First-principles data

* Hg₄CdSe₅ (space group P3m1, no. 156): r²SCAN+rVV10 density of states at the Fermi level with spin-orbit coupling 0.00 per eV per atom
* Sc14ZrNb (space group Amm2): DFT (r2SCAN) minimum scandium–niobium bond distance d_min 2.90 Å, minimum scandium–zirconium bond distance d_min 3.11 Å, NN Sc–Sc separation 3.13 Å
* Pb₂VO₂(SeO₃)₂Cl (space group P2₁, no. 4): DFT (r2SCAN) atomic volume 15.9 Å³/atom [lab value: volume 15.75 Å³/atom (293 K, diffraction)]
* LaBiSe (space group P4/nmm, no. 129): r²SCAN+rVV10 CIELAB lightness 69, CIELAB a* (+ red, − green) 0.00, color parameter b* 6, C* (CIELAB color) 6
* BaMgSe2 (space group Cmcm): r²SCAN+rVV10 energy separation between the two highest valence bands 0.15 eV
* Sc₄Rh₂Zn (space group R-3m, no. 166): DFT (r2SCAN) calculated band gap 0.00 eV
* FeAuSb4 (space group P2/m): DFT (r2SCAN) atomic volume 23.8 Å³/atom
* LaAgSi (space group P6₃mc, no. 186): DFT (r2SCAN) bulk elastic modulus 80 GPa
* Mg₃Rh₂PtIn₃ (space group P-62m, no. 189): DFT (r2SCAN) principal EFG component Vzz at the Mg site -1.31 ×10²¹ V/m², ηQ(Mg) 0.36, magnitude of e²qQ/h at the Mg site 6.29 MHz, highest NQR transition frequency for Mg 1.84 MHz, principal EFG component Vzz at the Rh site 2.13 ×10²¹ V/m², ηQ(Rh) 0.00
* K₃NbTe₄ (space group I-43m, no. 217): r²SCAN+rVV10 energy above the convex hull 20 meV per atom, cohesive energy (E_coh) 3.38 eV atom⁻¹, theoretical density 3.96 g/cm3, formation energy per atom including spin-orbit coupling -0.934 eV atom⁻¹
* KTbP₂O₇·2H₂O (space group P2₁/c, no. 14): DFT (r2SCAN) minimum hydrogen–oxygen bond distance d_min 0.97 Å, minimum phosphorus–oxygen bond distance d_min 1.51 Å, minimum terbium–oxygen bond distance d_min 2.26 Å, minimum potassium–oxygen bond distance d_min 2.69 Å
* FeIrPt₂ (space group Cmmm, no. 65): DFT (r2SCAN) unscreened Drude plasma energy 6.68 eV, minimum unscreened plasma energy over polarizations 6.13 eV, negative of the ratio of the real to the imaginary part of the permittivity at 633 nm 0.42, total solar absorptance of an opaque surface 28 %, visible transmittance T_vis at a film thickness of 10 nm 14 %, energy width ΔE of the hyperbolic window 0.00 eV